Simulation summary

When AlWTi2 [P4/mmm] is calculated with r²SCAN, the calculated bandgap is 0.00 eV.
We ran HSE06 on AgLi2AsTe4 [I-42m] (on the lattice of AgCu2AsTe4) and found that its calculated bandgap is 0.91 eV.
When Al4Co2AgRu [I4/mmm] is calculated with PBEsol+DMFT, the calculated bandgap is 0.00 eV.
When Co2BaSi [P6_3/mmc] (-3.6% biaxial strain in the (0001) plane, other dimensions held) is calculated with HSE06, the calculated bandgap is 0.00 eV.
We ran AM05 on Pt6AlIn [P4/mmm] (P4/mmm order with 67% unlike pairs) and found that its calculated bandgap is 0.00 eV.
We ran HSE06 on C26H18N4Ni [Cmc2_1] (at 6 GPa) and found that its calculated bandgap is 1.76 eV.
We ran evGW0@r2SCAN on AgLiWO4 [I-4] (on the lattice of NaLiWO4) and found that its calculated bandgap is 4.87 eV.
When GeAs2Te4 [R-3m] (-0.5% biaxial strain in the (0001) plane) is calculated with HSE06, the calculated bandgap is 0.49 eV.
We ran HSE06 on Mg3BeS2Se2 [R3m] (-2.25% biaxial strain in the (10-10) plane) and found that its calculated bandgap is 3.52 eV.
We ran QSGW on RuGa2 [Fddd] and found that its calculated bandgap is 0.58 eV. When RuGa2 (Fddd) is measured, the band gap is 0.36 eV (polycrystal, 95% dense, Arrhenius fit of resistivity above 500 K).
We ran vdW-DF3-opt2 on CoTiSi [Pnma] (+1% uniaxial strain along [100]) and found that its calculated bandgap is 0.00 eV.
We ran HSE06 on Al4IrCaSi2 [P4/mmm] (+2.4% shear strain between [100] and [001]) and found that its calculated bandgap is 0.00 eV.
When RuKO3 [P2_1/c] (-0.5% biaxial strain in the (001) plane) is calculated with r²SCAN, the calculated bandgap is 0.88 eV.
We ran M08-HX on sinoite (disilicon dinitride oxide) (+3.6% shear strain between [100] and [001]) and found that its calculated bandgap is 8.25 eV.
When Ru3Mo2 [P3m1] (+1.5% uniaxial strain along [0001], other dimensions held) is calculated with PBEsol, the calculated bandgap is 0.00 eV.
We ran HSE06 on GaFeO4 [I4_1md] (+0.8% biaxial strain in the (001) plane) and found that its calculated bandgap is 0.54 eV.